Computed values

ZrIr2Pd (P4/mmm) / r2SCAN / calculated band gap 0.00 eV
SbO2 (Pnna) / HSE06 / calculated band gap 3.30 eV [experiment: SbO2 (phase not stated): optical gap 2.95 eV (UV spectroscopy)]
CoRaO₃ (No. 194) / HSE06 / calculated band gap 2.69 eV
IrNi₄Ca (No. 65) / r2SCAN / calculated band gap 0.00 eV
Pd₆Ca₂Ge (No. 164) / HSE06 / calculated band gap 0.00 eV
RuMg₃Sc₂ (No. 123) / r2SCAN / calculated band gap 0.00 eV
Zn₂YbSrO₂S₂ (No. 156) / HSE06 / calculated band gap 0.98 eV
Cs3Ca2PuCl9 (P-3m1) / HSE06 / calculated band gap 1.70 eV
Be₅Rh₆Ta (No. 71) / r2SCAN / calculated band gap 0.00 eV
Ba2NiPtN (P4/mmm) / r2SCAN / calculated band gap 0.00 eV
CuRh₂Sb (No. 225) / r2SCAN / calculated band gap 0.00 eV
NaSi (C2/c) / HSE06 / calculated band gap 1.68 eV
CrNaFr₂Cl₆ (No. 225) / HSE06 / calculated band gap 3.82 eV
RbRa2Fe2F9 (P1) / HSE06 / calculated band gap 3.96 eV
Ni₆SrGe₄ (No. 187) / r2SCAN / calculated band gap 0.00 eV
TiTa5Nb6 (Immm) / r2SCAN / calculated band gap 0.00 eV
PdSb2O6 (P42/mnm) / HSE06 / calculated band gap 1.16 eV
V₂LaRb₃O₈ (No. 11) / HSE06 / calculated band gap 5.33 eV
Fr2PtH6 (Fm-3m) / r2SCAN / calculated band gap 4.24 eV
SbP₄O₁₂ (No. 15) / r2SCAN / calculated band gap 0.00 eV
Zr4SiC2S (P-6m2) / r2SCAN / calculated band gap 0.00 eV
Hg2SeS (P3m1) / HSE06 / calculated band gap 0.00 eV
Gd₃Si₂O₆Cl₅ (No. 12) / r2SCAN / calculated band gap 4.16 eV
GaAg₆Mg (No. 123) / r2SCAN / calculated band gap 0.00 eV
GaBa₂Se₄ (No. 14) / HSE06 / calculated band gap 1.91 eV [experiment: band gap 1.63 eV (UV/vis/NIR diffuse reflectance)]
Zr₅Sb₃O (No. 193) / r2SCAN / calculated band gap 0.00 eV
UBaNaCl₆ (No. 163) / HSE06 / calculated band gap 3.35 eV
KNaPt(CN)4·3H2O (Cc) / HSE06 / calculated band gap 1.87 eV
AlBeKH₆ (No. 149) / HSE06 / calculated band gap 3.66 eV
cubic double perovskite FeAgCs₂Br₆ / HSE06 / calculated band gap 1.57 eV
LiRhPtSi (F-43m) / HSE06 / calculated band gap 0.00 eV
P₃TeO₉ (No. 9) / r2SCAN / calculated band gap 1.40 eV